{"compound": "SrTiO2Se", "space_group": "Pmm2", "system": "at 5 GPa", "method": "PET-OMat-S (machine-learned potential)", "lowest Γ-point phonon frequency excluding acoustic modes (imaginary reported as negative) [cm^-1]": -115.3}
{"compound": "rock-salt ZrN", "space_group": "Fm-3m", "system": "-1.6% uniaxial strain along [001]", "method": "SevenNet-l3i5 (machine-learned potential)", "energy difference ΔE with respect to the unstrained lattice [meV per atom]": 4.332, "applied uniaxial stress (σ > 0 for tension) [GPa]": -7.263}
{"compound": "SrCaGaTaO₆", "space_group": "I4̄, No. 82", "system": "+3.6% biaxial strain in the (001) plane", "method": "PBE0@PBE", "computed energy band gap [eV]": 6.73}
{"compound": "K₄MoPtF₁₂", "space_group": "R3̄m, No. 166", "method": "GGA-PBE", "largest local magnetic moment (spin contribution) [Bohr magnetons]": 1.060}
{"compound": "ordered Ge₀.₅Sn₀.₅MoTe₃", "space_group": "R3, No. 146", "system": "-0.5% biaxial strain in the (0001) plane", "method": "LDA", "computed energy band gap [eV]": 0.00}
{"compound": "ordered Cd₁.₅Mg₀.₅CuO₃", "space_group": "P31m, No. 157", "method": "r²SCAN", "average DOS within approximately ±0.4 eV of the Fermi level [states/eV per atom]": 0.354, "spin polarisation in the vicinity of the Fermi level [%]": -91.27, "largest local magnetic moment (spin contribution) [Bohr magnetons]": 0.633}
{"compound": "GeSiN₂O", "space_group": "Cm, No. 8", "system": "+3% uniaxial strain along [010], other dimensions held", "method": "GGA-PBE", "computed energy band gap [eV]": 3.13}
{"compound": "ordered InSe₀.₅S₀.₅", "space_group": "P2₁/m, No. 11", "method": "GW (G0W0@PBE)", "computed energy band gap [eV]": 1.21}
{"compound": "SbGaN₂", "space_group": "R3m, No. 160", "method": "HSE06@PBE", "computed energy band gap [eV]": 0.83}
{"compound": "HfNbCr₂Mo₄", "space_group": "P4/mmm, No. 123", "method": "PET-OMat-S (machine-learned potential)", "volume per atom [Å3/atom]": 15.5}
{"compound": "In2AsAl2N5", "space_group": "R3m", "method": "PBE+D3", "average DOS within approximately ±0.2 eV of the Fermi level [states/eV per atom]": 0.085}
{"compound": "Li2HgGeO4", "space_group": "C2221", "method": "GGA-PBEsol", "formation energy [eV per atom]": -1.58}
{"compound": "BaTaO3", "space_group": "Pm-3m", "method": "SevenNet-0 (machine-learned potential)", "compression modulus [GPa]": 169}
{"compound": "Ba₃NP", "space_group": "Pm3̄m, No. 221", "system": "on the lattice of Sr3NP", "method": "GGA-PBEsol", "remark": "without LO-TO splitting", "highest optical phonon frequency at Γ [cm^-1]": 194}
{"compound": "ordered Sn₀.₀₆₂₅Ge₀.₃₁₂₅Si₀.₆₂₅", "space_group": "P1, No. 1", "method": "GGA-PBE", "remark": "doubtful: it includes the strain energy of another functional's geometry", "formation energy [eV per atom]": 0.06}
{"compound": "Co₂NiPt", "space_group": "I4/mmm, No. 139", "method": "EAM (force field)", "elastic stiffness constant C44 [GPa]": 91.95, "Poisson's ratio from the Hill-averaged bulk and shear moduli": 0.366, "isotropic aggregate VP [km/s]": 4.559, "polycrystalline shear wave velocity [km/s]": 2.098, "Debye characteristic temperature from elastic data [K]": 309.7}
{"compound": "Zr₃Si₃N₈", "space_group": "R3, No. 146", "system": "+1% uniaxial strain along [0001]", "method": "LAK", "orientationally averaged effective hole mass (harmonic average) [m_0]": 2.055}
{"compound": "ordered W₀.₅Mo₀.₅Se₂", "space_group": "P6̄m2, No. 187", "system": "+2.25% biaxial strain in the (0001) plane", "method": "B3PW91", "computed energy band gap [eV]": 1.59, "measured": "W0.5Mo0.5Se2 (monolayer, P63/mmc): optical gap 1.65 eV (monolayer, 12 K, photoluminescence)"}
{"compound": "Sn₂Si", "space_group": "Imma, No. 74", "system": "-0.5% uniaxial strain along [010]", "method": "SCAN", "average DOS within approximately ±0.2 eV of the Fermi level [states/eV per atom]": 0.069}
{"compound": "PtCoAl₂", "space_group": "P4/mmm, No. 123", "method": "GGA-PBE", "theoretical density [g/cm^3]": 9.663, "mean nearest-neighbor separation [Å]": 2.547, "lattice constant a [Å]": 2.999, "c-axis lattice parameter [Å]": 5.885, "⟨d⟩ from the Pt site to its 14 NNs [Å]": 2.794}
{"compound": "TiTaSiGe", "space_group": "Pmn2₁, No. 31", "method": "LDA", "remark": "doubtful: it includes the strain energy of another functional's geometry", "formation energy [eV per atom]": -0.38}
{"compound": "Ga5PAs4", "space_group": "R3m", "method": "GGA-PBEsol", "orientationally averaged effective hole mass (harmonic average) [m_0]": 0.099}
{"compound": "ZrPtS₄", "system": "2D form, -1% uniaxial strain in its plane, at right angles to a shortest lattice vector", "method": "LDA", "electron affinity χ [eV]": 5.42}
{"compound": "TaW", "space_group": "Cmmm, No. 65", "system": "-1.5% uniaxial strain along [010]", "method": "GGA-PBEsol", "lowest Γ-point phonon frequency excluding acoustic modes (imaginary reported as negative) [cm^-1]": 136.2}